First-principles data

cubic TiSrO3 in Pm-3m, uniaxially strained by -1.2% along [111]
functional: DFT-PBEsol
V/N: 11.8 Å^3/atom
measured: unstrained TiSrO3 (Pm-3m): volume = 11.91 Å³/atom (diffraction)

rhombohedral InB2N3 in R32
functional: r2SCAN+D3(BJ)
V/N: 14.0 Å^3/atom

monoclinic Sn4S5Se2Te in Cm, (001)-plane biaxial strain: +1.5%
functional: DFT (LDA)
V/N: 25.3 Å^3/atom

tetragonal ordered Sc0.75Ga0.25N in P4/mmm
functional: HSEsol
computed E_gap: 1.23 eV

CaHgF4 in Cmmm
functional: DFT-PBE
remark: doubtful
softest optical mode frequency at q = 0 (negative if unstable): 72.08 cm⁻¹

NaCl-type CeO
functional: DFT-PBEsol
computed E_gap: 0.00 eV

tetragonal MgSr4Li in I422, (100)-plane biaxial strain: +3%
functional: MACE-MPA-0 (machine-learned potential)
V/N: 44.7 Å^3/atom

cubic Sn in Pm-3m, under 1 GPa
functional: PBE+D3(BJ)
V/N: 27.6 Å^3/atom
measured: Sn (I41/amd) at ambient pressure: volume = 27.05 Å³/atom (diffraction)

orthorhombic Bi4O4TeSe in Cmmm, uniaxially strained by +1% along [010]
functional: DFT-PBEsol
E_strained − E_unstrained: 0.450 meV atom⁻¹
σ (uniaxial, tension positive): 0.913 GPa

cubic perovskite SnMgO3
functional: GW (G₀W₀@PBE)
computed E_gap: 2.01 eV
measured: SnMgO3 (phase not stated): optical gap = 3.38 eV (film, direct allowed, spray-deposited from 1:1 Mg:Sn solution, annealed at 500 C, Tauc plot)

BAlAsSb in P3m1
functional: DFT-PBE
V/N: 21.1 Å^3/atom

Al6P5As in P3m1, at 1 GPa
functional: PBEsol+D3
directional harmonic mean hole mass ⟨1/mh*⟩⁻¹: 0.381 m0

monoclinic PbCdO2 in P2_1/m
functional: PBE+D3(BJ)
average distance from the Pb site to its 4 nearest neighbors: 2.359 Å

gamma-Li3PO4
functional: DFT (r2SCAN)
electron effective mass: 0.64 m0

orthorhombic MoW2Si6 in C222, (100)-plane biaxial strain: -2.4%
functional: DFT-PBEsol
remark: without LO-TO splitting
highest phonon wavenumber at q = 0 (without LO–TO splitting): 455 cm⁻¹

HfWO4 in C2/m
functional: DFT (r2SCAN)
remark: doubtful: it includes the strain energy of another functional's geometry
formation energy from the elements: -2.70 eV/atom

monoclinic WHfO5 in Pm, uniaxially strained by -1.2% along [001]
functional: DFT-PBEsol
E_strained − E_unstrained: 0.514 meV atom⁻¹
σ (uniaxial, tension positive): -1.031 GPa

orthorhombic ordered Hf0.75Zr0.25O2 in Amm2, uniaxially strained by +0.8% along [100]
functional: r2SCAN+rVV10
remark: doubtful
directional harmonic mean hole mass ⟨1/mh*⟩⁻¹: 1.196 m0

Ta2Al3C4 in P63/mmc
functional: SevenNet-l3i5 (machine-learned potential)
elastic constant C44: 72.14 GPa
Voigt-Reuss-Hill Poisson ratio ν_VRH: 0.360
longitudinal sound velocity vl (polycrystalline): 6.036 km s⁻¹
vt (polycrystal): 2.824 km s⁻¹
elastic Debye temperature θD: 421.3 K

GeBiSbTe4, 2D form
functional: DFT-PBE
ionisation energy: 5.06 eV

hexagonal Pb3La5 in P6_3/mcm
functional: DFT-PBE
V/N: 35.6 Å^3/atom

Cs2Tl2I3Cl3 in R3m, +1% biaxial strain in the (0001) plane, other dimensions held
functional: DFT-PBEsol
nearest-neighbor distance averaged over all atoms: 2.998 Å
shortest bond length from I to its first coordination sphere: 2.942 Å
maximum first-shell I–neighbour separation r_max: 3.323 Å

monoclinic NiPd4Pt3Si8 in Pm, under 6 GPa
functional: DFT (LDA)
V/N: 13.8 Å^3/atom

orthorhombic Hf2AlLiO6 in Pmm2
functional: DFT-PBE
remark: doubtful
directional harmonic mean hole mass ⟨1/mh*⟩⁻¹: 1.954 m0